Computed values

## KZnPO₄ (P2₁)
HSE06 results
calculated band gap Eg: 5.6 eV

## Ba₂CdSe₃ (Pnma)
HSE06 results
calculated band gap Eg: 2.6 eV

## MgSn2O3 (Pnma)
HSE06 results
calculated band gap Eg: 1.7 eV

## ScMoO₂ (P2/c)
r²SCAN+rVV10 results
calculated band gap Eg: 0.0 eV

## La₄Ti₃O₈S₄ (C2)
HSE06 results
calculated band gap Eg: 2.3 eV

## ordered CdTe₀.₂₅Se₀.₇₅ (I4̄2m)
G0W0 with spin-orbit coupling results
calculated band gap Eg: 1.5 eV

## Y₁₈Cu₆ZrSi₅S₄₂ (R3)
r²SCANh results
calculated band gap Eg: 2.8 eV

## Be32Se31S (P-43m)
r²SCAN results
calculated band gap Eg: 3.1 eV

## MgZrN2 (R-3m)
G0W0 with spin-orbit coupling results
calculated band gap Eg: 2.1 eV

## Ba4Bi2O (I4mm)
HSE06 results
calculated band gap Eg: 1.1 eV

## Th3P4-type La₃Se₄
r²SCAN results
calculated band gap Eg: 0.0 eV
lab value: band gap 0 eV (a metal, no gap)

## La₃BiSe₆ (Pnnm)
HSE06 results
calculated band gap Eg: 1.4 eV

## CaAl2As2O7 (R-3c)
HSE06 results
calculated band gap Eg: 5.6 eV

## CuHg₂AlTe₄ (I4̄2m)
HSE06 results
calculated band gap Eg: 1.0 eV

## Ta₅Ru (C2/m)
r²SCAN results
calculated band gap Eg: 0.0 eV

## Nb₈Al₁₆C₂₀F (R3m), non-spin-polarized
r²SCAN results
calculated band gap Eg: 0.0 eV

## Ag₃SnAs₇ (P2₁/m)
HSE06 results
calculated band gap Eg: 0.5 eV

## Ba3YbTi4(PO4)8 (C2), no spin
r²SCAN+U results
calculated band gap Eg: 0.1 eV

## Ti₄NbNi₄P₄ (I4/m)
r²SCAN results
calculated band gap Eg: 0.0 eV

## SiSe (Cmc2₁)
HSE06+D3 results
calculated band gap Eg: 1.2 eV

## hexagonal GaTe (P6₃/mmc)
HSE06 results
calculated band gap Eg: 0.7 eV
lab value: GaTe (P63/mmc): smallest direct gap 1.45 eV (film, optical transmission)

## MgHgCd2S4 (I-42m)
HSE06 results
calculated band gap Eg: 2.2 eV

## NASICON-type AgZr₂(PO₄)₃
HSE06 results
calculated band gap Eg: 5.8 eV

## HgCd₂S₃ (Cc)
HSE06 results
calculated band gap Eg: 1.5 eV